DFT results

Cu2CdGeS4 [I-42m] (face: (0 0 1)) was studied in r²SCAN, where its (001) surface energy (lowest-energy termination) equals 0.38 J m⁻².
Measurements on Li2Si2O5 (amorphous) find a shear modulus of 30 GPa and a Young's modulus of 81.1 GPa. Within r²SCAN, Li2Si2O5 [Pbcn] is found to have a shear modulus G of 51 GPa and an E of 125 GPa.
NiCuBi [Fm-3m] was studied in r2SCAN+rVV10, where its mass per unit volume equals 10.97 g/cm3, its E_coh equals 3.79 eV atom⁻¹ and its electronic density of states at the Fermi level N(EF) equals 0.562 per eV per atom.
B2 PdAl [Pm-3m] was studied in r²SCAN, where its magnetic moment equals 0.00 μB per atom.
Within r2SCAN+rVV10, ScAgSi [F-43m] is found to have a K0 of 88 GPa.
Within r2SCAN+rVV10, Sr4PdSe3 [P-6m2] is found to have a shear modulus G of 26 GPa and an E of 64 GPa.
Within r²SCAN, Sc16Ge11Se [P-4] (remark: the magnetic order is undecided) is found to have a magnetic moment of 0.07 μB per atom.
AlSi2C2N [P3m1] was studied in r²SCAN, where its ΔEf equals -0.71 eV atom⁻¹.
Experimentally, PtO2 (P-3m1) has a band gap of 1.8 eV (nanostructure, quoted from Jin et al.). α-PtO2 [P-3m1] was studied in r²SCAN, where its calculated VBM–CBM gap equals 1.72 eV.
Within HSE, SnGe6Si [I-42m] is found to have a calculated minimum vertical gap between the valence and conduction bands of 0.66 eV, a calculated SOC-corrected band gap of 0.40 eV, a mass per unit volume of 5.07 g/cm3 and a ΔE vs. competing phases of 29 meV/atom.
Within r²SCAN, the (100) Be2PN3 surface [Cmc2_1] is found to have a valence band maximum below the vacuum level of 6.45 eV.
Experiment gives ZrO2 (phase not stated) a density of 5.73 g/cm³ (298 K) and a cohesive energy of 7.573 eV per atom (heats of formation). Within r²SCAN, Fe2P-type ZrO2 is found to have a mass per unit volume of 6.83 g/cm3 and an E_coh of 7.41 eV atom⁻¹.
SbO(AsO4) [Pnma] was studied in r2SCAN+rVV10, averaged at 300 K, where its average hole effective mass equals 3.44 m_0.
Within r²SCAN, the (010) Cu3SeBr2 surface [Imm2] is found to have a work function φ of 5.34 eV.
the (31-3) IrPt surface [C2/m] (slab: large) was studied in RPBE, where its RPBE adsorption energy of H2O equals -0.17 eV, its RPBE adsorption energy of NH3 equals -0.81 eV and its H2O adsorption energy minus NH3 adsorption energy using the RPBE functional equals 0.64 eV.
Within HSE, Ho3As5O12 [R3] (remark: 4f moments left out) is found to have a magnetic moment of 0.00 μB per atom.